[vdW-DF2] LuFe2O4 (R-3m): lattice parameter a = 3.474 Å, c = 26.045 Å; vs experiment: a = 3.441, c = 25.239 Å (polycrystal, laboratory XRD)
[vdW-DF-cx] orthorhombic InSmBa₂Te₅ (Cmc2₁, #36): enthalpy of formation = -1.3 eV atom⁻¹
[PET-OMat (a learned potential that was trained on PBE), at its own relaxed structure and not DFT's] ErCl3 (C2/m): volume per atom = 35 Å³/atom
[rVV10] Cs2AgBiCl6 double perovskite (Fm-3m): volume per atom = 32 Å³/atom; vs experiment: volume = 31.43 Å³/atom (293 K, diffraction)
[LAK] zinc-blende CdS (F-43m): single-crystal elastic constant C33 = 72.1 GPa, single-crystal elastic constant C44 = 27.4 GPa, single-crystal elastic constant C66 = 27.4 GPa
[revPBE] rock-salt rubidium fluoride (Fm-3m, #225): lattice parameter a = 5.891 Å; vs experiment: a = 5.64 Å (298 K)
[mTASK] wurtzite zinc(II) oxide (P6₃mc, #186), at the r2SCAN geometry: calculated E_gap = 2.1 eV; vs experiment: band gap = 3.3 eV (298 K)
[BEEF-vdW] orthorhombic erbium monosilicide (Cmcm, #63): lattice parameter a = 4.223 Å, lattice parameter b = 10.414 Å, c = 3.792 Å; vs experiment: a = 4.19, b = 10.35, c = 3.78 Å (diffraction, on the paper's own axes)
[an optimally tuned hybrid] spinel CdEr₂S₄, at the r2SCAN geometry (remark: 4f levels left out): calculated E_gap = 2.7 eV; vs experiment: band gap = 1.8 eV (spinel)
[SCAN] cubic dimagnesium stannide: volume per atom = 25 Å³/atom; vs experiment: volume = 25.80 Å³/atom (diffraction)
[optB86b-vdW] hexagonal barium manganese trioxide (P6₃mc, #186) (remark: in its own antiferromagnetic order): magnetization M = 0.0 μ_B/atom
[PBE0] orthorhombic Ru₃Ba₄O₁₀ (Cmce, #64): shear modulus of a randomly oriented polycrystal = 49.6 GPa, polycrystalline elastic modulus E = 129 GPa, ν_iso = 0.301, single-crystal elastic constant C11 = 188 GPa, single-crystal elastic constant C12 = 76.5 GPa, single-crystal elastic constant C13 = 67.4 GPa
[revTPSS] quartz-type germanium oxide: enthalpy of formation = -1.6 eV atom⁻¹; vs experiment: formation enthalpy = -131.7 kcal/mol (quartz type)
[BLYP] TiS3 (P21/m) (remark: it relaxed far from the starting structure; the highest of several in any direction): LO phonon frequency at Γ = 530 cm^-1
[r²SCAN0] cubic uranium trialuminide (Pm-3m, #221): volume per atom = 20 Å³/atom; vs experiment: volume = 19.23 Å³/atom (diffraction)
[HSE06+D3] paramelaconite (Cu₄O₃): volume per atom = 12 Å³/atom; vs experiment: volume = 12.09 Å³/atom (diffraction)
[GLLB-SC] CaZn2N2 (P-3m1), on the r2SCAN structure: calculated E_gap = 1.7 eV; vs experiment: band gap = 1.98 eV (trigonal, isostructural to CaMg2N2, ceramic, 10 K, photoluminescence)
[HSE06] monoclinic Bi₄Pb₇Se₁₃ (C2/m, #12): volume per atom = 30 Å³/atom; vs experiment: volume = 28.43 Å³/atom (100 K, diffraction)
[B3LYP] orthorhombic VMgLiO₄ (Cmcm, #63): electronic dielectric constant = 3.26
[revPBE+D3] tetragonal Pb₂CsBr₅: lattice parameter a = 8.495 Å, c = 15.214 Å; vs experiment: a = 8.493, c = 15.179 Å (layered tetragonal, single crystal, 300 K, single-crystal XRD)
[PBE0] orthorhombic dirhenium heptoxide (P2₁2₁2₁, #19) (remark: it relaxed far from the starting structure): calculated smallest valence-to-conduction band separation at the same k-point = 5.16 eV
[MS2] delafossite copper(I) gallium oxide (R-3m, #166): enthalpy of formation = -1.3 eV atom⁻¹
[B3LYP] zirconium nickel stannide half-Heusler: volume per atom = 20 Å³/atom; vs experiment: volume = 19.04 Å³/atom (diffraction)
[LC-ωPBE] α-trimanganese tetroxide, r2SCAN+U relaxed structure: calculated smallest valence-to-conduction band separation at the same k-point = 8.17 eV